Computed values

Compound; Symmetry; Case; experiment; Method; Result
Al3NP2; Imm2; P = 5 GPa; -; HSE06 hybrid DFT; computed minimum vertical band gap 0.900 eV
h-boron nitride; P6_3/mmc; P = 6 GPa; BN (hexagonal (layered), P63/mmc): smallest direct gap 6.42 eV (film, 300 K, photocurrent excitation spectroscopy); GFN1-xTB (tight binding); computed minimum vertical band gap 4.059 eV
GaB2P2Sb; P3m1; -; -; HSE06 hybrid DFT; computed minimum vertical band gap 1.173 eV
15R-zinc sulfide; -; ε_biax = +0.8% in the (0001) plane; unstrained ZnS (zinc blende, F-43m): band gap 3.68 eV (direct, bulk); r2SCANh; computed minimum vertical band gap 3.404 eV
ordered TiPtGe0.75Si0.25; Pmm2; -; -; LC-ωPBE; computed minimum vertical band gap 5.868 eV
Cd3Mg2SeTe4; R3m; -; -; DFT-LDA; computed minimum vertical band gap 0.816 eV
Se2S; C2; biaxially strained by +2.4% in the (010) plane, cell otherwise fixed; -; r2SCAN+D3(BJ); computed minimum vertical band gap 1.470 eV
KTaAs2; I-42d; ε_biax = +0.8% in the (001) plane; -; DD-r2SCANH; computed minimum vertical band gap 1.224 eV
strontium hafnate; R-3; -; SrHfO3 (Pnma): band gap 6.1 eV (film, spectroscopic ellipsometry); HSE06 hybrid DFT; computed minimum vertical band gap 6.279 eV
LaInAl2N4; I-4; on the lattice of YInAl2N4; -; DD-r2SCANH; computed minimum vertical band gap 2.841 eV
CsSrF3; R-3c; -; -; evGW0@PBEsol; computed minimum vertical band gap 10.24 eV
Ba2SrSeO6; Fm-3m; in the unit cell of Ba2CaSeO6; -; GW (G₀W₀@r2SCAN); computed minimum vertical band gap 5.772 eV
K2PdF3Cl; Amm2; -; -; HISS; computed minimum vertical band gap 4.526 eV
gamma-CuBr; F-43m; -; band gap 3.0 eV (approximate); DFT-LDA; computed minimum vertical band gap 0.380 eV
ordered MgS0.6Se0.2Te0.2; R3m; -; -; HSE06 hybrid DFT; "computed minimum vertical band gap 2.170 eV; direction-averaged hole mass mh (harmonic mean) 0.462 m_0"
Cd4Hg2SSe5; P3m1; -; -; TASK; computed minimum vertical band gap 0.981 eV